{"compound": "tetragonal La₄InSnSi₄", "space_group": "P4/m", "method": "SevenNet-0 (machine-learned potential)", "elastic constant C44 [GPa]": 33.29}
{"compound": "rhombohedral InGaAl₂O₆", "space_group": "R3", "method": "MACE-MPA-0 (machine-learned potential)", "elastic constant C44 [GPa]": 82.21, "Poisson's ratio (Voigt–Reuss–Hill average)": 0.291, "aggregate compressional wave velocity V_P [km/s]": 7.629, "transverse wave speed c_T in a polycrystalline solid [km/s]": 4.142, "θ_D from elastic constants [K]": 637.6}
{"compound": "tetragonal LaIrGe", "space_group": "I4₁md", "method": "SevenNet-l3i5 (machine-learned potential)", "elastic constant C44 [GPa]": 13.91, "Poisson's ratio (Voigt–Reuss–Hill average)": 0.414, "aggregate compressional wave velocity V_P [km/s]": 3.663, "transverse wave speed c_T in a polycrystalline solid [km/s]": 1.404, "θ_D from elastic constants [K]": 166.3}
{"compound": "tetragonal RuCoTiSi₆", "space_group": "I4mm", "method": "PET-OMat-S (machine-learned potential)", "elastic constant C44 [GPa]": 108.6}
{"compound": "wurtzite indium monoantimonide", "space_group": "P6₃mc", "method": "PBE+D3(BJ)", "elastic constant C44 [GPa]": 15.44, "Poisson's ratio (Voigt–Reuss–Hill average)": 0.299, "empirical Vickers hardness estimate [GPa]": 2.886, "aggregate compressional wave velocity V_P [km/s]": 3.469, "transverse wave speed c_T in a polycrystalline solid [km/s]": 1.858, "θ_D from elastic constants [K]": 188.0, "measured": "InSb (F-43m): Poisson's ratio 0.298 (isotropic average of measured elastic constants), longitudinal speed of sound 3.59 km/s (293 K), transverse speed of sound 1.91 km/s (293 K), Debye temperature 202 K; InSb (sphalerite, F-43m): Vickers hardness 2.2 GPa (50 g load)"}
{"compound": "cubic tungsten triselenide (WSe₃)", "space_group": "Pm3̄m", "method": "r²SCAN", "elastic constant C44 [GPa]": 19.50, "Poisson's ratio (Voigt–Reuss–Hill average)": 0.320, "aggregate compressional wave velocity V_P [km/s]": 4.651, "transverse wave speed c_T in a polycrystalline solid [km/s]": 2.393, "θ_D from elastic constants [K]": 257.8}
{"compound": "tetragonal Hf₂W₃N₅", "space_group": "I4/mmm", "method": "MACE-MPA-0 (machine-learned potential)", "elastic constant C44 [GPa]": 33.22, "Poisson's ratio (Voigt–Reuss–Hill average)": 0.377, "aggregate compressional wave velocity V_P [km/s]": 5.255, "transverse wave speed c_T in a polycrystalline solid [km/s]": 2.334, "θ_D from elastic constants [K]": 351.1}
{"compound": "LiYS2", "space_group": "R-3m", "system": "on the lattice of LiScS2", "method": "PET-OMat-S (machine-learned potential)", "elastic constant C44 [GPa]": 33.70, "Poisson's ratio (Voigt–Reuss–Hill average)": 0.285, "aggregate compressional wave velocity V_P [km/s]": 5.996, "transverse wave speed c_T in a polycrystalline solid [km/s]": 3.285, "θ_D from elastic constants [K]": 416.1}
{"compound": "titanium(III) nitride (TiN)", "method": "r²SCAN", "elastic constant C44 [GPa]": 175.2, "Poisson's ratio (Voigt–Reuss–Hill average)": 0.226, "aggregate compressional wave velocity V_P [km/s]": 10.18, "transverse wave speed c_T in a polycrystalline solid [km/s]": 6.058, "θ_D from elastic constants [K]": 941.8, "measured": "C44 163 GPa (cubic), Poisson's ratio 0.25, longitudinal speed of sound 9.4 km/s (Brillouin scattering), transverse speed of sound 5.72 km/s (Brillouin scattering), Debye temperature 636 K (B1, calorimetric, computed per mole of metal atoms, not per mole of all atoms, low-temperature specific heat)"}
{"compound": "tetragonal La₂Ti₃AuSi₄", "space_group": "P4̄m2", "method": "SevenNet-0 (machine-learned potential)", "elastic constant C44 [GPa]": 37.75}
{"compound": "platinum (Pt)", "method": "PBEsol", "elastic constant C44 [GPa]": 72.42, "measured": "C44 76.5 GPa (fcc)"}
{"compound": "cubic ZrO2", "space_group": "Fm-3m", "method": "PBE", "elastic constant C44 [GPa]": 74.12, "Poisson's ratio (Voigt–Reuss–Hill average)": 0.290, "aggregate compressional wave velocity V_P [km/s]": 8.023, "transverse wave speed c_T in a polycrystalline solid [km/s]": 4.361, "θ_D from elastic constants [K]": 648.3, "measured": "C44 60 GPa (cubic, single crystal, Y2O3-stabilised, 4-20 wt% Y2O3), Poisson's ratio 0.31 (cubic, 298 K); ZrO2 (phase not stated): longitudinal speed of sound 7020 m/s (ceramic, sample density 5.70 g/cm3), transverse speed of sound 3660 m/s (ceramic, sample density 5.70 g/cm3)"}
{"compound": "iridium (Ir)", "method": "PBE", "elastic constant C44 [GPa]": 257.6, "measured": "C44 270 GPa (0 K)"}
{"compound": "cubic Li₃In", "space_group": "Fm3̄m", "method": "r2SCAN+D3(BJ)", "elastic constant C44 [GPa]": 29.88, "Poisson's ratio (Voigt–Reuss–Hill average)": 0.245}
{"compound": "hexagonal tantalum(IV) carbide (TaC)", "space_group": "P6̄2m", "method": "SevenNet-0 (machine-learned potential)", "elastic constant C44 [GPa]": 95.11}
{"compound": "GaInAsBi", "space_group": "R3m", "method": "PET-MAD-S 1.6 (machine-learned potential)", "elastic constant C44 [GPa]": 23.11, "Poisson's ratio (Voigt–Reuss–Hill average)": 0.268, "aggregate compressional wave velocity V_P [km/s]": 3.558, "transverse wave speed c_T in a polycrystalline solid [km/s]": 2.003, "θ_D from elastic constants [K]": 213.2}
{"compound": "rhombohedral RbZn₂BO₃H₂", "space_group": "R32", "method": "SevenNet-0 (machine-learned potential)", "remark": "doubtful: it relaxed to a cell whose proportions differ from the given one's by over 8%", "elastic constant C44 [GPa]": 7.78, "Poisson's ratio (Voigt–Reuss–Hill average)": 0.223, "aggregate compressional wave velocity V_P [km/s]": 3.954, "transverse wave speed c_T in a polycrystalline solid [km/s]": 2.362, "θ_D from elastic constants [K]": 300.4}
{"compound": "trigonal K₂Cd₂PSb", "space_group": "P3m1", "method": "PET-MAD-S 1.6 (machine-learned potential)", "elastic constant C44 [GPa]": 4.34, "Poisson's ratio (Voigt–Reuss–Hill average)": 0.293}
{"compound": "B1 zirconium(IV) carbide", "method": "PBEsol", "elastic constant C44 [GPa]": 155.6, "direction-averaged ω_p [eV]": 3.164, "direction-averaged ρλ [10⁻¹⁶ Ω m²]": 31.52, "Poisson's ratio (Voigt–Reuss–Hill average)": 0.209, "aggregate compressional wave velocity V_P [km/s]": 8.312, "transverse wave speed c_T in a polycrystalline solid [km/s]": 5.043, "measured": "C44 160 GPa (rock salt (B1)), Poisson's ratio 0.196, longitudinal speed of sound 8.24 km/s (298 K)"}
{"compound": "alpha-quartz SiO2", "space_group": "P3221", "method": "rigid-ion Morse (force field)", "elastic constant C44 [GPa]": 49.42, "Poisson's ratio (Voigt–Reuss–Hill average)": 0.105, "aggregate compressional wave velocity V_P [km/s]": 5.933, "transverse wave speed c_T in a polycrystalline solid [km/s]": 3.940, "θ_D from elastic constants [K]": 550.2, "measured": "C44 57 GPa (trigonal, single crystal), Poisson's ratio 0.077 (quartz, single crystal, isotropic average), longitudinal speed of sound 5900 m/s (quartz), transverse speed of sound 4.09 km/s (295 K, Voigt-Reuss-Hill average of measured elastic constants), Debye temperature 572 K (α, calorimetric, from low-temperature specific heat)"}
{"compound": "trigonal TaSi₄C₅", "space_group": "P3m1", "method": "PET-OMat-S (machine-learned potential)", "elastic constant C44 [GPa]": 83.24}
{"compound": "RuCoNi2Si8", "space_group": "P4mm", "method": "PET-OMat-S (machine-learned potential)", "elastic constant C44 [GPa]": 64.13, "Poisson's ratio (Voigt–Reuss–Hill average)": 0.364, "aggregate compressional wave velocity V_P [km/s]": 6.441, "transverse wave speed c_T in a polycrystalline solid [km/s]": 2.974, "θ_D from elastic constants [K]": 417.5}
{"compound": "trigonal InGa₃Se₃S", "space_group": "P3m1", "method": "PET-OMat-S+D3(BJ) (machine-learned potential)", "elastic constant C44 [GPa]": 10.95}
{"compound": "cubic Cs₄ZnCl₆", "space_group": "Im3̄m", "method": "PBEsol", "elastic constant C44 [GPa]": 9.40}